Calculated properties

TaMo<sub>3</sub>N<sub>4</sub> [P-6m2, No. 187] by r2SCAN+SOC => density of states within about 0.2 eV of the Fermi level 0.321 states/eV per atom
hcp Hf [P63/mmc], +1% biaxial strain in the (0001) plane by DFT-PBE => density of states within about 0.2 eV of the Fermi level 0.766 states/eV per atom, mean Fermi velocity 4.092 10⁵ m/s, energy relative to the unstrained cell 2.862 meV/atom, mean in-plane stress, positive in tension 2.025 GPa
hexagonal close-packed Lu by DFT-PBEsol => density of states within about 0.2 eV of the Fermi level 1.644 states/eV per atom, mean Fermi velocity 3.031 10⁵ m/s, shear modulus (Hill average) 35.40 GPa, Young's modulus (Hill average) 86.02 GPa, elastic constant C11 99.35 GPa, elastic constant C12 30.09 GPa [lab value: shear modulus = 27.2 GPa (single crystal, Hill average of measured single-crystal constants), Young's modulus = 68.4 GPa (hcp), C11 = 86.23 GPa (hcp, single crystal, 300 K), C12 = 32 GPa (single crystal, ultrasonic)]
TiMo<sub>3</sub> [Cmmm, No. 65] by DFT-PBEsol => density of states within about 0.2 eV of the Fermi level 0.875 states/eV per atom, mean Fermi velocity 4.448 10⁵ m/s, shear modulus (Hill average) 96.04 GPa, Young's modulus (Hill average) 253.0 GPa, Poisson's ratio (Hill average) 0.317, longitudinal speed of sound in a polycrystal 6.288 km/s
Au [Fm-3m] by DFT (LDA) => density of states within about 0.2 eV of the Fermi level 0.282 states/eV per atom, mean Fermi velocity 13.42 10⁵ m/s
AgAl<sub>3</sub> [Pm-3m, No. 221], on the lattice of CuAl3 by DFT-r2SCAN => density of states within about 0.2 eV of the Fermi level 0.325 states/eV per atom
SnH<sub>2</sub> [I4/mmm, No. 139] by DFT-r2SCAN => density of states within about 0.2 eV of the Fermi level 0.214 states/eV per atom, mean Fermi velocity 10.76 10⁵ m/s
YN [Fm-3m, No. 225], on the lattice of ScN by DFT-r2SCAN (remark: doubtful) => density of states within about 0.2 eV of the Fermi level 0.020 states/eV per atom
rock-salt YSb [Fm-3m], on the lattice of LaSb by DFT-PBE => density of states within about 0.2 eV of the Fermi level 0.128 states/eV per atom
Heusler ScPd<sub>2</sub>Ga by SCAN => density of states within about 0.2 eV of the Fermi level 0.445 states/eV per atom, mean Fermi velocity 6.824 10⁵ m/s
B2 PdCu [Pm-3m], +2% uniaxial strain along [110] by DFT-PBEsol (remark: doubtful) => density of states within about 0.2 eV of the Fermi level 0.726 states/eV per atom
ZrNi<sub>2</sub>Si<sub>2</sub> [I4/mmm, No. 139] by DFT (LDA) => density of states within about 0.2 eV of the Fermi level 0.566 states/eV per atom
InCu [P4/nmm, No. 129], on the lattice of TiCu by DFT-r2SCAN => density of states within about 0.2 eV of the Fermi level 0.273 states/eV per atom, mean Fermi velocity 10.21 10⁵ m/s
VTiSi<sub>4</sub> [F222, No. 22], on the lattice of HfTiSi4 by DFT-r2SCAN => density of states within about 0.2 eV of the Fermi level 0.352 states/eV per atom, Drude plasma energy (mean over directions) 3.625 eV, resistivity times mean free path, ρλ (mean over directions) 20.70 10⁻¹⁶ Ω m²
Nb<sub>2</sub>VCN<sub>2</sub> [P-6m2, No. 187] by DFT-PBEsol => density of states within about 0.2 eV of the Fermi level 0.415 states/eV per atom, shear modulus (Hill average) 195.2 GPa, Young's modulus (Hill average) 486.0 GPa, elastic constant C11 554.2 GPa, elastic constant C12 208.4 GPa, elastic constant C13 130.0 GPa
CuAl [R-3m, No. 166] by DFT-PBEsol => density of states within about 0.2 eV of the Fermi level 0.312 states/eV per atom, shear modulus (Hill average) 49.24 GPa, Young's modulus (Hill average) 129.3 GPa, elastic constant C11 161.1 GPa, elastic constant C12 86.93 GPa, elastic constant C13 80.30 GPa [lab value: CuAl (body-centred orthorhombic): Young's modulus = 138 GPa]